DFT results

compound, space group, system, observed, method, remark, highest phonon wavenumber at q = 0 (without LO–TO splitting) [cm^-1]
HfZr3O8, Immm, -, -, PET-OMat-S (machine-learned potential), without LO-TO splitting, 753
TiW2B6, #166, -, -, SevenNet-l3i5 (machine-learned potential), without LO-TO splitting, 834
WC-type NbN, -, at 4 gigapascals, -, PET-OMat-S (machine-learned potential), without LO-TO splitting, 545
ScAlPAs, #25, -, -, GGA-PBEsol, without LO-TO splitting, 366
Ba2CuO2Cl, #166, -1% isotropic strain within the (0001) plane, -, GGA-PBEsol, without LO-TO splitting, 647
LaLuAl2O6, #44, -, -, MACE-MPA-0 (machine-learned potential), without LO-TO splitting, 730
PbPd3S4, #47, -, -, PET-OMat-S (machine-learned potential), without LO-TO splitting, 384
Al3NPAs, P3m1, "+2% biaxial strain in the (0001) plane, other dimensions held", -, GGA-PBEsol, without LO-TO splitting, 653
tetragonal perovskite BaTiO3, -, "+1% strain along [001], no Poisson relaxation", "unstrained BaTiO3 (P4mm): highest zone-centre phonon 519 cm⁻¹ (polycrystal, Raman)", GGA-PBE, without LO-TO splitting, 571
MgCdS2, #156, -, -, GGA-PBEsol, without LO-TO splitting, 328
HfNbTi2O8, #35, -, -, PET-OMat-S (machine-learned potential), without LO-TO splitting, 730
Cs4PdNiSb4, #12, -, -, PET-OMat-S (machine-learned potential), without LO-TO splitting, 264
Cd2SSe, Pmn21, -, -, revPBE, without LO-TO splitting, 256
AlN, -, -, "AlN (F-43m): highest zone-centre phonon 646 cm⁻¹ (film, infrared spectroscopic ellipsometry)", GGA-PBE, without LO-TO splitting, 707
Si5Ge3, P-43m, -2.25% uniaxial strain along [110], -, GFN1-xTB (tight binding), without LO-TO splitting, 426
rock-salt VC, -, -, -, PET-OMAD-S (machine-learned potential), without LO-TO splitting, 570
hcp Re, P63/mmc, -, -, PET-OMAD-S (machine-learned potential), without LO-TO splitting, 147
BAs, P63/mmc, +0.5% biaxial strain in the (0001) plane, "unstrained BAs (zinc blende, F-43m): highest zone-centre phonon 698 cm⁻¹ (single crystal, 294 K, Raman spectroscopy)", r2SCAN+rVV10, without LO-TO splitting, 822
AgCuAl2, #164, -, -, GGA-PBE, without LO-TO splitting, 264
YNbO4, #119, -, "YNbO4 (M fergusonite (monoclinic), C2/c): highest zone-centre phonon 832 cm⁻¹ (Raman-active modes only, Raman spectroscopy)", MACE-MPA-0 (machine-learned potential), without LO-TO splitting, 635
MoSiAs, #129, -, -, r²SCAN, without LO-TO splitting, 447
ScPb2SbO6, P4/mmm, -, -, GGA-PBE, without LO-TO splitting, 743
wurtzite CdS, -, shear strain of +4.5% between the [11-20] and [0001] directions, "CdS (F-43m): highest zone-centre phonon 246 cm⁻¹ (film, 4.1 nm, 100 K, in situ resonant Raman)", LDA, without LO-TO splitting, 306
wurtzite ZnTe, -, -, ZnTe (F-43m): highest zone-centre phonon 176.8 cm⁻¹ (inelastic neutron scattering at room temperature), GGA-PBE, without LO-TO splitting, 174
antiperovskite Ti3AlN, -, -, -, PET-MAD-S 1.6 (machine-learned potential), without LO-TO splitting, 655
wurtzite AgI, -, -, "AgI (P63mc): highest zone-centre phonon 112 cm⁻¹ (nanostructure, Raman scattering)", GGA-PBE, without LO-TO splitting, 118
GeSi7, #215, "+2% strain along [111], no Poisson relaxation", -, Tersoff (force field), without LO-TO splitting, 516
ScFePd, #74, -, -, MACE-MPA-0 (machine-learned potential), without LO-TO splitting, 261
Mg2H2O3, -, "2D sheet, biaxially strained in plane by +3%", -, LDA, without LO-TO splitting, 3831
Al3AsSb2, #156, -, -, GGA-PBEsol, without LO-TO splitting, 357
rock-salt TiC, -, "+3% (111) biaxial strain, out-of-plane dimension fixed", -, GGA-PBEsol, without LO-TO splitting, 490
HfGeSi2O8, #156, -, -, MACE-MPA-0 (machine-learned potential), without LO-TO splitting, 1106